First-principles data

Compound & Symmetry & Case & expt. & Theory & Remark & Result \\
\hline
RbNa$_{2}$AuO$_{2}$ & Pnnm & (100) surface plane, 11.2 Å film & - & HSE06 & - & surface energy 0.6 J/m2 \\
Sc5Pt4Sn & P4/mmm & - & - & r²SCAN+rVV10+SOC & doubtful: it includes the strain energy of another functional's geometry & energy of formation -1.1 eV/atom \\
CaTi2In4 & I4/mmm & - & - & WC & - & density of states within about 0.4 eV of the Fermi level 0.868 states/eV per atom \\
ScHf$_{2}$Pt$_{2}$ & P4/mbm & Ti$_{\mathrm{Sc}}$, 1 in 6 & - & optB88-vdW & doubtful: it includes the strain energy of another functional's geometry & substitution energy 0.6 eV \\
Na$_{3}$Sr$_{2}$CaSb$_{2}$Bi & Amm2 & V$_{\mathrm{Bi}}^{0}$, 36-atom cell, from the pure elements & - & vdW-DF2 & doubtful: it includes the strain energy of another functional's geometry & defect formation energy 3.1 eV \\
ordered W$_{0.5}$Mo$_{0.5}$S$_{0.5}$Se$_{1.5}$ & Pmc2$_{1}$ & atomically thin sheet, 3 layers & - & HSE12+SOC & doubtful & electron affinity 4.3 eV \\
ordered Hf$_{0.25}$Zr$_{0.75}$SeH$_{2}$ & R3m & - & - & r2SCAN & - & hole mass (harmonic mean over directions) 6.639 m_e; energy of mixing from HfSeH2 and ZrSeH2 in the R3m structure -0.395 meV/atom \\
ordered Cs$_{0.5}$Na$_{0.5}$CdSb & P-3m1 & (11-20) surface plane, 9.7 Å film & - & HSE06 & - & calculated smallest direct gap 1.144 eV \\
Y$_{3}$In$_{3}$Ga$_{2}$N$_{8}$ & Pm & V$_{\mathrm{In}}^{0}$ (site 3 of 3), 32-atom cell & - & OFR2 & - & calculated widest gap near the Fermi level 0.370 eV; calculated gap between filled and empty levels 0.370 eV \\
Si3CGe2 & P3m1 & neutral Ge vacancy (site 1 of 2), 24-atom cell & - & PBEsol & - & mean outward shift of the defect site's first shell of neighbours -0.492 Å; largest shift of a host atom 0.516 Å \\
anti-K2NiF4-type K$_{4}$OBr$_{2}$ & - & - & volume 31.25 Å³/atom (diffraction) & HSE06 & - & volume 32 Å³/atom \\
ordered In$_{0.4}$Ga$_{0.6}$P$_{0.6}$As$_{0.4}$ & R3m & - & - & HSE06 & - & calculated widest gap near the Fermi level 0.975 eV; calculated gap between filled and empty levels 0.975 eV \\
Sc$_{8}$Te & P-62m & (10-10) surface plane, 21.7 Å film & - & LDA & - & density of states within about 0.2 eV of the Fermi level 1.410 states/eV per atom \\
Pd$_{2}$BiTe$_{3}$ & P-3m1 & As$_{\mathrm{Bi}}$, 1 in 6 & - & r2SCAN & - & lattice constant a 8.150 Å; lattice constant c 5.253 Å; mean distance from the doped site to its 3 nearest neighbours 2.684 Å; change in volume per atom -1.772 % \\
GaAl6NP6 & Cm & Cd substituting for Al (site 2 of 6), 1 in 18 & - & r2SCAN & - & lattice constant a 16.39 Å; lattice constant b 3.729 Å; lattice constant c 9.289 Å; mean distance from the doped site to its 4 nearest neighbours 2.508 Å; change in volume per atom 0.723 % \\
ordered InAs$_{0.4}$Sb$_{0.6}$ & C2/m & V$_{\mathrm{In}}^{0}$ (site 3 of 3), 30-atom cell, from the pure elements & - & LDA & doubtful: it includes the strain energy of another functional's geometry & defect formation energy 0.8 eV \\
ordered Mg$_{0.4}$Zn$_{0.2}$Cd$_{0.4}$O & Cm & - & - & HSE06@PBE & - & calculated band gap 2.4 eV \\
In4PAs2Sb & P1 & Si substituting for P, 1 in 4 & - & PBEsol & - & calculated gap between filled and empty levels 0.000 eV \\
Hf$_{5}$TiN$_{5}$ & C2/m & - & - & PBEsol & - & energy of formation -1.7 eV/atom \\
UPb$_{2}$TeO$_{8}$ & P2$_{1}$/c & (001) surface plane, 7.9 Å film & - & MACE-MPA-0 (machine-learned potential) & - & surface energy 0.5 J/m2 \\
gamma-cesium lead iodide & Pnma & - & volume 44.51 Å³/atom (295 K, diffraction) & PBEsol & - & volume 44 Å³/atom \\
LaIr2Al2 & P4/nmm & (100) surface, 6.4 Å film & - & r²SCAN+D3(BJ) & - & work function 4.0 eV \\
InCu$_{3}$Au$_{4}$Sn$_{4}$ & C2/m & (100) surface plane, 6.6 Å film & - & PET-OMat-S (machine-learned potential) & - & surface energy 0.5 J/m2 \\
PdN$_{2}$O$_{6}$ & P2$_{1}$/c & atomically thin sheet, 1 layer & - & HISS & - & calculated band gap 4.8 eV \\
RaAgSF & P4/nmm & - & - & r2SCAN & - & calculated widest gap near the Fermi level 1.689 eV; calculated gap between filled and empty levels 1.689 eV \\
Y$_{5}$CuTe$_{4}$ & I4/m & - & - & HSE06 & - & density of states within about 0.4 eV of the Fermi level 0.425 states/eV per atom \\
Ti$_{3}$Se & Cmcm & (010) surface plane, 14.1 Å film & - & LDA & - & density of states within about 0.2 eV of the Fermi level 1.182 states/eV per atom \\
K$_{2}$Pb$_{2}$O$_{3}$ & I2$_{1}$3 & F$_{\mathrm{O}}$, 1 in 12 & - & r²SCAN+rVV10 & - & calculated widest gap near the Fermi level 1.179 eV; calculated gap between filled and empty levels 0.000 eV \\
CsLiZrF$_{6}$ & P312 & Li$_{\mathrm{i}}^{0}$, 27-atom cell & - & r2SCAN & doubtful: two programs disagree under PBEsol & largest spin moment on one atom 0.661 μB \\
Al4AsSb3 & I-42m & - & - & r2SCAN & - & elastic constant C33 92.54 GPa; elastic constant C44 44.68 GPa; Poisson's ratio (Hill average) 0.256; Vickers hardness (empirical estimate) 5.294 GPa; longitudinal speed of sound in a polycrystal 5.107 km/s; transverse speed of sound in a polycrystal 2.924 km/s \\
Ca6VO8 & Fm-3m & Cu substituting for Ca, 1 in 12 & - & PBEsol & doubtful: the average over energy may be far from the value at the Fermi level itself, and can even change the other way & density of states within about 0.4 eV of the Fermi level 0.271 states/eV per atom; spin polarisation near the Fermi level 73.28 % \\
Cu$_{2}$CdSiS$_{4}$ & I-42m & - & - & r2SCAN & - & energy of formation -0.7 eV/atom \\